Computed values

KNaTeBr$_{6}$(11$\bar{2}$0) surface in P312, trigonal (film thickness 11.0 Å) was studied in HISS, where its computed lowest direct bandgap equals 2.233 eV.
A neutral S interstitial in CsVS2O8 in P-3 (36-atom cell, from the pure elements) was studied in GGA-PBEsol, where its ΔE$_{f}$ equals 2.39 eV.
Neutral V$_{\mathrm{S}}$ (next to 6 Sr) in ordered Ba$_{0.25}$Sr$_{0.75}$S in P4/mmm, tetragonal (periodic cell with 32 atoms) was studied in r²SCAN, where its total spin magnetic moment of the cell equals 0.000 μ_B and its maximum local spin moment equals 0.000 μ_B.
Within r²SCAN, Mg$_{\mathrm{Ga}}$ (3-fold site) in iron trigallide (FeGa$_{3}$) in P4$_{2}$/mnm, tetragonal (1-in-24 replacement) (remark: doubtful) is found to have a unit-cell parameter a of 6.189 Å, a c-axis length of 6.577 Å, an avg. dopant–NN distance (3 neighbors) of 2.548 Å and a per-atom volume change ΔV/V$_{0}$ of 1.387 %.
Within GGA-PBEsol, neutral V$_{\mathrm{Mo}}$ (site 1 of 3) in TaMo$_{2}$N$_{3}$ in P$\bar{3}$1m, trigonal (periodic cell with 36 atoms) (remark: doubtful: the average over energy may be far from the value at the Fermi level itself, and can even change the other way) is found to have a DOS near E$_{F}$ (about ±0.4 eV) of 0.359 states/eV per atom.
Ti$_{\mathrm{Zr}}$ (site 4 of 4) in Zr$_{5}$Te$_{6}$ in P$\bar{3}$m1, trigonal (1-in-15 replacement) was studied in rev-vdW-DF2 (remark: doubtful: it includes the strain energy of another functional's geometry), where its substitutional energy equals 0.51 eV.
Within PET-OMat-S (machine-learned potential), Mg$_{3}$Y$_{3}$PtSi$_{2}$ in P$\bar{6}$2m, hexagonal is found to have an elastic constant C$_{44}$ of 63.05 GPa, a polycrystalline Poisson's ratio ν (Hill average) of 0.223, a longitudinal wave velocity of the polycrystalline aggregate of 5.382 km s⁻¹, a polycrystalline shear wave velocity of 3.213 km s⁻¹ and a Debye temperature derived from elastic moduli of 381.3 K.
Within mTASK, Zr$_{3}$Pd$_{2}$In(110) surface in P4/mmm, tetragonal (film thickness 8.9 Å) is found to have a work function Φ of 3.29 eV.
Zn$_{4}$HfSn$_{3}$O$_{12}$ in P$\bar{1}$, triclinic was studied in GGA-PBEsol (remark: doubtful: the cell and its end members may not have kept one structure), where its mixing energy relative to ZnHfO$_{3}$ and ZnSnO$_{3}$ in the Pnma structure equals -0.115 meV/atom.
Sc$_{6}$ZnAl$_{5}$ in Cmmm, orthorhombic was studied in GGA-PBEsol, where its lowest zone-centre optic mode frequency (negative when imaginary) equals 54.03 cm^-1.
Within PET-OMAD-S (machine-learned potential), Ba4SiGe7 in R3 is found to have a B$_{0}$ of 46 GPa.
Al$_{4}$GaN$_{3}$As$_{2}$ in P1, triclinic was studied in r²SCAN (remark: doubtful), where its hole effective mass m$_{h}$* harmonically averaged over directions equals 1.477 m_e.
PdSnSe$_{2}$ in R$\bar{3}$m, rhombohedral was studied in GGA-PBEsol, where its elastic constant C$_{13}$ equals 71.24 GPa, its elastic constant C$_{33}$ equals 100.9 GPa, its elastic constant C$_{44}$ equals 50.09 GPa, its polycrystalline Poisson's ratio ν (Hill average) equals 0.339, its longitudinal wave velocity of the polycrystalline aggregate equals 4.042 km s⁻¹ and its polycrystalline shear wave velocity equals 1.996 km s⁻¹.
In the lab, Fe0.75Pt0.25 (Pm-3m) shows a saturation moment per atom of 2.15 μB. Within HSE, Fe$_{3}$Pt in P6$_{3}$/mmc, hexagonal (remark: doubtful: the cells may be in different spin or electronic states, so their differences needn't come from the stated change) is found to have a magnetic moment of 2.48 μB per atom.
Ca2MgRh2 in P4/mbm was studied in SevenNet-0 (machine-learned potential), where its G$_{Hill}$ equals 14.78 GPa, its modulus of elasticity (Hill average) equals 41.15 GPa, its elastic constant C$_{11}$ equals 80.29 GPa, its elastic constant C$_{12}$ equals 62.22 GPa, its elastic constant C$_{13}$ equals 51.39 GPa and its elastic constant C$_{33}$ equals 80.91 GPa.
ScPdGa in P$\bar{6}$2m, hexagonal was studied in PET-OMat-S (machine-learned potential), where its elastic constant C$_{44}$ equals 54.87 GPa, its polycrystalline Poisson's ratio ν (Hill average) equals 0.318, its longitudinal wave velocity of the polycrystalline aggregate equals 4.814 km s⁻¹, its polycrystalline shear wave velocity equals 2.488 km s⁻¹ and its Debye temperature derived from elastic moduli equals 318.9 K.
Within SOGGA11, VCr$_{2}$Co$_{3}$Rh$_{2}$ in C2/m, monoclinic (remark: doubtful: it includes the strain energy of another functional's geometry) is found to have a mixing energy relative to VCr$_{2}$Rh$_{5}$ and VCr$_{2}$Co$_{5}$ in the I4/mmm structure of -0.923 meV/atom.
Within r2SCAN+SOC, TiAgAl$_{2}$(110) surface in P4mm, tetragonal (film thickness 8.4 Å) is found to have a DOS near E$_{F}$ (about ±0.2 eV) of 0.595 states/eV per atom.
Within r²SCAN, Ga$_{\mathrm{Zn}}$ (site 2 of 5) in Ba$_{2}$CuZn$_{7}$ in P$\bar{4}$m2, tetragonal (doped with 14.3% gallium) is found to have a DOS near E$_{F}$ (about ±0.4 eV) of 0.518 states/eV per atom.
Within GGA-PBEsol, La$_{2}$PtN$_{2}$ in Fmmm, orthorhombic is found to have a DOS near E$_{F}$ (about ±0.4 eV) of 0.212 states/eV per atom, a G$_{Hill}$ of 58.66 GPa, a modulus of elasticity (Hill average) of 153.1 GPa, a polycrystalline Poisson's ratio ν (Hill average) of 0.305, a longitudinal wave velocity of the polycrystalline aggregate of 4.667 km s⁻¹ and a polycrystalline shear wave velocity of 2.471 km s⁻¹.
MnCoPtGa in F$\bar{4}$3m, cubic was studied in rev-vdW-DF2, where its magnetic moment equals 1.25 μB per atom.
Within r2SCAN+SOC, BaCu$_{2}$HfSe$_{4}$ in I222, orthorhombic is found to have an electron effective mass m* of 0.55 m_e.
Pb substituting for Si in ZrFe2Si in Fm-3m (1 in 8) was studied in GGA-PBEsol, where its computed largest energy gap near the Fermi level equals 0.213 eV and its computed HOMO-LUMO energy gap ΔE$_{HL}$ equals 0.213 eV.
Within HSE, CaY3Zr2N6 in C2/m is found to have a DOS near E$_{F}$ (about ±0.4 eV) of 0.127 states/eV per atom.